First-principles data

crystal  symmetry  system  functional  remark  result  observed
Mg4ZnO5  I4/mmm  12 GPa  GGA-PBEsol  -  calculated smallest direct gap 4.146 eV  -
GeSnS2Te2  P3m1  in the TiSnS2Te2 lattice  rVV10  -  lowest optical phonon at the zone centre (negative if imaginary) 20.83 cm⁻¹  -
Fe2Ga2Ge  P-3m1  -  TM  not the ground state  volume 14.0 Å³/atom  -
Na2RbRhCl6  R3  -  r2SCAN+D3(BJ)  doubtful  electron effective mass 3.74 m_e  -
Sc2CdO4  R3m  -  HSE  -  density 4.722 g/cm³; mean distance to the nearest neighbour 2.093 Å; lattice constant a 3.435 Å; lattice constant c 27.49 Å; mean distance from the Cd site to its 4 nearest neighbours 2.181 Å  -
Rb4Li2BiSb  Amm2  +1.5% uniaxial strain parallel to [001]  LDA  -  calculated band gap 0.41 eV  -
η-AuSn4  Ccce  +1.6% uniaxial strain parallel to [001]  GGA-PBEsol  -  lowest optical phonon at the zone centre (negative if imaginary) 29.92 cm⁻¹  -
orthorhombic GeS  Pnma  -  r2SCAN+rVV10  -  density 4.124 g/cm³; mean distance to the nearest neighbour 2.423 Å; lattice constant a 10.58 Å; lattice constant b 3.606 Å; lattice constant c 4.421 Å; mean distance from S to its 3 nearest neighbours 2.429 Å  density = 4.24 g/cm³ (orthorhombic), a = 10.481, b = 3.646, c = 4.299 Å (diffraction, on the paper's own axes)
HfTiSnO6  P312  4.5 GPa  r²SCAN  -  calculated smallest direct gap 3.085 eV  -
Ta2Si3C5  P3m1  -2.25% uniaxial strain parallel to [0001]  HSE  -  volume 11.7 Å³/atom  -
Hf2SiGe  Pmn21  -  HSE  -  volume 17.6 Å³/atom  -
B2 nickel monoaluminide  Pm-3m  -2% uniaxial strain parallel to [110]  LDA  -  volume 11.3 Å³/atom  unstrained NiAl (Pm-3m): volume = 11.96 Å³/atom (diffraction)
LaPtSbO6  P312  -  GGA-PBEsol  -  formation energy -1.83 eV/atom  -
MnPd2In  Fm-3m  10 GPa  r²SCAN  -  magnetic moment 1.09 μB/atom  -
Ag2InGaSe4  I-42m  -  PET-OMat-S (machine-learned potential)  -  volume 27.3 Å³/atom  -
Hf6PtAl2  P-62m  -  SevenNet-0 (machine-learned potential)  -  volume 20.4 Å³/atom  -